Calculations on Ba4CrSe5 in P4/nmm with r²SCAN+rVV10 yield an E$_{form}$ of -2.04 eV per atom. Calculations on Fe2GeS4 in I-42m with r²SCAN yield a largest altermagnetic splitting between spin-up and spin-down bands of 0.41 eV, an average altermagnetic spin splitting of 0.165 eV and an energy of the lowest non-altermagnetic order relative to the lowest altermagnetic order of 2.2 meV per magnetic atom. Calculations on YScS3 in Pnma with r²SCAN, on the structure from HSEsol, of the electrons alone, at long wavelengths yield a r2SCAN refractive index of 2.713 and a r²SCAN-calculated refractive index anisotropy Δn of 0.084. Calculations on rhombohedral Na2NiVCl6 in R3 with r²SCAN+U yield a magnetic moment per atom of 0.10 Bohr magnetons per atom. With r²SCAN+rVV10, we obtain for Zn$_{2}$BeMoN$_{4}$ in No. 7 a computed bandgap energy of 2.48 eV. Calculations on ScCu$_{3}$P$_{2}$ in No. 164 with r²SCAN yield a V/N of 13.9 Å3/atom. With HSE, we obtain for Tm(OH)2Cl in P21/m (remark: 4f levels left out) a computed bandgap energy of 6.25 eV. With GGA-PBE, we obtain for CoAlCr2O6 in R3 a V/N of 9.2 Å3/atom. Calculations on cubic Na$_{3}$Bi with r²SCAN yield a computed bandgap energy of 0.25 eV. In the lab, Na3Bi (bilayer (two triple layers), (001) oriented, P63/mmc) shows a band gap of 0.41 eV (few layers, film, 2 layers, 5 K, scanning tunnelling spectroscopy). Calculations on PtGa$_{2}$WO$_{6}$ in No. 65 with r²SCAN yield a largest site-resolved magnetic moment of 0.63 μB, a magnetization of 0.00 T, a spin polarization ratio at the Fermi energy (absolute value) of 0.0 % and an energy advantage of parallel spin alignment over the best alternative arrangement of -47 meV per magnetic atom. With r²SCAN, we obtain for Ag3In(PO4)2 in C2/m a density ρ of 5.90 g/cm3, an energy relative to the most stable decomposition products of 5 meV atom⁻¹ and an E$_{coh}$ per atom of 4.56 eV per atom. With r²SCAN, we obtain for Sr2ScReO6 in P21/c a current spin polarization along the optimal direction of 0.0 %, a largest altermagnetic splitting between spin-up and spin-down bands of 0.00 eV, an average altermagnetic spin splitting of 0.000 eV and an energy of the lowest non-altermagnetic order relative to the lowest altermagnetic order of -42.4 meV per magnetic atom. Calculations on HgCdTe$_{2}$ in No. 115 with HSE yield a computed bandgap energy of 0.72 eV. Calculations on MnS in No. 156 with r²SCAN yield a magnetic moment per atom of 0.00 Bohr magnetons per atom. With r²SCAN, we obtain for Mg2Mn3Si5P10 in P1 a computed bandgap energy of 0.77 eV. With r²SCAN, we obtain for Cs$_{3}$Cu$_{6}$O$_{8}$ in No. 10 a density ρ of 4.86 g/cm3, an energy relative to the most stable decomposition products of 75 meV atom⁻¹ and an E$_{coh}$ per atom of 3.75 eV per atom. With evGW0 from PBE, we obtain for BiIrSe in No. 29 an E$_{g}$^dir (evGW₀) of 1.27 eV. With HSE, we obtain for NiCoPt$_{2}$O$_{6}$ in No. 146 an E$_{form}$ of -0.89 eV per atom. Calculations on Ca$_{9}$Ge in No. 63 with GGA-PBE yield a magnetic moment per atom of 0.00 Bohr magnetons per atom. Calculations on LuSBr in Pmmn with HSE yield a computed bandgap energy of 3.80 eV. With r²SCAN, we obtain for K$_{2}$TcI$_{6}$ in No. 225 a largest site-resolved magnetic moment of 2.37 μB, a magnetization of 0.00 T and an energy advantage of parallel spin alignment over the best alternative arrangement of -14 meV per magnetic atom. With r²SCAN, we obtain for hexagonal RhB (spin polarization neglected) a density ρ of 9.02 g/cm3, an E$_{coh}$ per atom of 6.02 eV per atom and an electronic density of states at the Fermi level N(E$_{F}$) of 0.399 per eV per atom. With r²SCAN+rVV10, we obtain for CsYZnSe$_{3}$ in No. 63 a density ρ of 4.90 g/cm3, an energy relative to the most stable decomposition products of -27 meV atom⁻¹ and an E$_{coh}$ per atom of 4.15 eV per atom. Experimentally, it has a density of 4.864 g/cm³ (orthorhombic, single crystal, 153 K, X-ray density). Calculations on Cs$_{2}$PrSbSe in No. 12 with GGA-PBE yield a density ρ of 4.00 g/cm3 and an energy relative to the most stable decomposition products of 115 meV atom⁻¹. Calculations on BeAl$_{2}$S$_{4}$ in No. 82 with r²SCAN+rVV10 yield a V/N of 18.9 Å3/atom. Calculations on CuFeO$_{2}$ in No. 9 with a study of an altermagnet's splitting in HSE06 (with r²SCAN's k-mesh correction) (remark: from a coarse k-mesh) yield an average altermagnetic spin splitting (HSE06) of 0.034 eV. With r²SCAN, we obtain for orthorhombic Ni2ZnB in Amm2 a shear elastic modulus of 69 GPa and a modulus of elasticity of 185 GPa. With r²SCAN, we obtain for MnRh$_{2}$ in No. 62 an E$_{form}$ of -0.23 eV per atom. Calculations on BiOBr in No. 12 with GGA-PBE yield a computed minimum vertical gap between the valence and conduction bands of 2.31 eV. When BiOBr (P4/nmm) is measured, the smallest direct gap is 3.0 eV (293 K, optical absorption). Calculations on Ba$_{2}$ZnGe$_{3}$ in No. 191 with r²SCAN yield a V/N of 27.4 Å3/atom. Calculations on Li$_{2}$EuGeS$_{4}$ in No. 121 with r²SCAN+rVV10 (remark: the magnetic order is undecided) yield a largest site-resolved magnetic moment of 6.86 μB, a magnetization of 0.00 T and an energy advantage of parallel spin alignment over the best alternative arrangement of 0.0 meV per magnetic atom. Calculations on AgCl$_{2}$ in No. 58 with r²SCAN yield a largest site-resolved magnetic moment of 0.40 μB, a magnetization of 0.15 T and an energy advantage of parallel spin alignment over the best alternative arrangement of 3 meV per magnetic atom.